La5Ge4 (Pnma): theory against experiment

Volume: expt.: 28.46 Å³/atom (diffraction) | calculated: r2SCAN 28.97 Å³/atom; r2SCAN+rVV10 28.54 Å³/atom